{"compound": "MgSc₂Zn", "space_group": "P4mm", "system": "(110) surface, 6.6 Å film", "method": "DFT (r2SCAN)", "work function [eV]": 3.2}
{"compound": "PdNi6", "space_group": "R-3m", "method": "MEAM (force field)", "lowest optical phonon at the zone centre (negative if imaginary) [cm⁻¹]": 60.37}
{"compound": "V₂Fe₃Pt₃", "space_group": "Pmmm", "system": "neutral antisite Pt on the vanadium sublattice (Pt(V)), 32-atom cell", "method": "DFT (PBEsol)", "remark": "doubtful", "density of states within about 0.4 eV of the Fermi level [states/eV per atom]": 0.809, "spin polarisation near the Fermi level [%]": -49.33, "net spin moment of the cell [μB]": 18.56, "largest spin moment on one atom [μB]": 2.693}
{"compound": "La₂YIrO₇", "space_group": "Ama2", "method": "DFT (PBEsol)", "energy of formation [eV per atom]": -2.7}
{"compound": "Ta₃Ni", "space_group": "Pm3̄n", "system": "Fe incorporated on the Ni sublattice (FeNi), 1 in 8", "method": "hybrid DFT (HSE06)", "density of states within about 0.4 eV of the Fermi level [states/eV per atom]": 0.643}
{"compound": "BaNd₂CoO₅", "space_group": "Immm", "method": "DFT (PBEsol)", "net moment [μB per atom]": 0.9}
{"compound": "MgScPt₄Si₂", "space_group": "Amm2", "system": "neutral antisite Pt on the Si sublattice (PtSi) (6-fold site), 24-atom cell", "method": "hybrid DFT (HSE06)", "density of states within about 0.4 eV of the Fermi level [states/eV per atom]": 0.293}
{"compound": "CrPd14Te", "space_group": "P4/mmm", "system": "neutral Cr-on-Pd antisite (site 4 of 5), 32-atom cell, from the pure elements", "method": "SOGGA", "remark": "doubtful: it includes the strain energy of another functional's geometry", "defect formation energy [eV]": 0.5}
{"compound": "CdSbI", "space_group": "P21/m", "system": "sheet, 2 layers", "method": "HISS+SOC", "electron affinity [eV]": 4.7}
{"compound": "tricopper silicide", "space_group": "Pm3̄m", "method": "DFT (PBEsol)", "density of states within about 0.2 eV of the Fermi level [states/eV per atom]": 0.284, "mean Fermi velocity [10⁵ m/s]": 9.893}
{"compound": "Mg₄Zn₃", "space_group": "P6/mmm", "system": "neutral vacancy on the Zn sublattice (VZn), 42-atom cell, Zn-rich", "method": "DFT (PBEsol)", "defect formation energy [eV]": 0.8}
{"compound": "Cd₅InHg₂Zn₄S₁₂", "space_group": "Cm", "system": "close pair", "method": "DFT (r2SCAN)", "remark": "doubtful", "interaction energy of the pair (negative for attraction) [eV]": 0.169}
{"compound": "Zr2PtNiGe4", "space_group": "Pm", "method": "DFT (PBEsol)", "volume [Å³ per atom]": 17}
{"compound": "Ga₅N₂P₂Sb", "space_group": "R3m", "system": "(112̄0) surface, 5.5 Å film", "method": "BEEF-vdW", "electron affinity [eV]": 4.7}
{"compound": "Sc₂WRh₉", "space_group": "P4/mmm", "system": "Cd incorporated on the Sc sublattice (CdSc), 1 in 8", "method": "DFT (r2SCAN)", "substitution energy [eV]": 2.6}
{"compound": "InGa₃PSb₃", "space_group": "R3m", "system": "Sn incorporated on the Ga sublattice (SnGa), 1 in 12", "method": "DFT (PBEsol)", "substitution energy [eV]": 0.8}
{"compound": "Y₂Cr₂CSi₂", "space_group": "C2/m", "system": "(100) surface, 8.5 Å film", "method": "optPBE-vdW", "theoretical band gap [eV]": 0.0}
{"compound": "MgSn₂O₃", "space_group": "C2/m", "method": "r2SCAN-L", "theoretical band gap [eV]": 1.9}
{"compound": "AuInSSe", "space_group": "Cm", "method": "PET-OMat-S (machine-learned potential)", "volume [Å³ per atom]": 29}
{"compound": "Sc₅AsSe₄", "space_group": "Immm", "system": "neutral antisite Se on the Sc sublattice (SeSc) (site 2 of 3), 30-atom cell, from the pure elements", "method": "r2SCAN+D3(BJ)-ATM+SOC", "remark": "doubtful: it includes the strain energy of another functional's geometry", "defect formation energy [eV]": 2.0}
{"compound": "SrYBS₄", "space_group": "P2₁/m", "system": "Ge incorporated on the B sublattice (GeB), 1 in 4", "method": "hybrid DFT (HSE06)", "substitution energy [eV]": 2.3}
{"compound": "zirconium trisulfide", "space_group": "P2₁/m", "system": "Ti incorporated on the Zr sublattice (TiZr), 1 in 8", "method": "GFN1-xTB (tight binding)", "remark": "doubtful: it relaxed to a cell whose proportions differ from the given one's by over 8%", "theoretical widest gap near the Fermi level [eV]": 0.664, "theoretical gap between filled and empty levels [eV]": 0.036, "experiment": "undoped ZrS3 (P21/m): band gap = 2.0 eV (roughly, at an unstated temperature)"}
{"compound": "BaSn₂Ge₂", "space_group": "I4/mmm", "system": "(100) surface, 4.9 Å film", "method": "hybrid DFT (HSE06)", "density of states within about 0.2 eV of the Fermi level [states/eV per atom]": 0.424}
{"compound": "stannite-type Cu₂CdGeTe₄", "system": "Re incorporated on the Cd sublattice (ReCd), 1 in 4", "method": "AM05", "theoretical gap between filled and empty levels [eV]": 0.000}
{"compound": "Zr₂NiP₂", "space_group": "P6₃/mmc", "system": "(101̄0) surface, 6.5 Å film", "method": "DFT (LDA)", "remark": "doubtful", "work function [eV]": 3.7}
{"compound": "InGaAl₂O₆", "space_group": "C2/c", "system": "(001) surface, 10.4 Å film", "method": "TM", "electron affinity [eV]": 5.1}
{"compound": "CeRh₂B₂C", "space_group": "I4/mmm", "system": "(100) surface, 5.7 Å film", "method": "DFT (PBEsol)", "remark": "doubtful: the average over energy may be far from the value at the Fermi level itself, and can even change the other way", "density of states within about 0.2 eV of the Fermi level [states/eV per atom]": 1.764}
{"compound": "cubic inverse perovskite Ca₃GeO", "system": "P incorporated on the O sublattice (PO), 1 in 8", "method": "OFR2", "remark": "doubtful: it includes the strain energy of another functional's geometry", "substitution energy [eV]": 6.1}
{"compound": "TaFeB4", "space_group": "P6/mmm", "system": "(11-20) surface, 9.3 Å film", "method": "r2SCAN+rVV10", "remark": "doubtful: it includes the strain energy of another functional's geometry", "surface energy [J/m²]": 3.1}
{"compound": "Mn4Ru4Rh4SiGe3", "space_group": "P-43m", "method": "PET-OMat-S (machine-learned potential)", "bulk modulus [GPa]": 213}
{"compound": "Sr₃Pd₂Cd₂", "space_group": "Immm", "method": "DFT (r2SCAN)", "lattice constant a [Å]": 4.477, "lattice constant b [Å]": 4.465, "lattice constant c [Å]": 20.41, "density [g/cm³]": 5.702, "mean distance to the nearest neighbour [Å]": 2.997, "mean distance from Sr to its 7 nearest neighbours [Å]": 3.351}
{"compound": "B11 TiCu", "system": "Li incorporated on the Cu sublattice (LiCu), 12.5% Li", "method": "DFT (PBEsol)", "density of states within about 0.4 eV of the Fermi level [states/eV per atom]": 0.608}